formula	space group	functional	mean atomic volume [Å3/atom]	expt.
mohite (dicopper tin trisulfide)	-	GGA-PBEsol	19.5	volume = 20.11 Å³/atom (diffraction)
CuAgAl2S2Se2	P1	PET-OMAD-S+D3(BJ) (machine-learned potential)	20.2	-
HfSiO4	P2	MACE-MPA-0 (machine-learned potential)	16.9	HfSiO4 (I41/amd): volume = 10.73 Å³/atom (diffraction)
Pt2Pd2Al3Zn	Fmm2	GGA-PBEsol	14.1	-
LiInNb2N4	F222	GGA-PBEsol	10.5	-
Hf3ZrSe8	P2/m	PET-OMAD-S+D3(BJ) (machine-learned potential)	22.5	-
TiMo	Cmmm	GGA-PBEsol	15.4	-
In2BPAs2	I-4m2	MACE-MPA-0+D3(BJ) (machine-learned potential)	22.4	-
ZrTa3C4	Pm-3m	MACE-MPA-0 (machine-learned potential)	11.6	-
V5B2Pb	I4/mcm	GGA-PBEsol	12.7	-
AgAl6	C2/m	MACE-MPA-0 (machine-learned potential)	16.7	-
SnP2S6	R3	PBE+D3(BJ)	22.0	-
MoSTe	P-3m1	PBE+D3(BJ)	20.5	-
Ba2TiSnO6	Fm-3m	MACE-MPA-0 (machine-learned potential)	13.8	-
CaCoSi2O6 pyroxene	-	PBE+U	11.3	volume = 11.09 Å³/atom (diffraction)
ZrSn3Si4S2O14	Pm	r²SCAN	12.7	-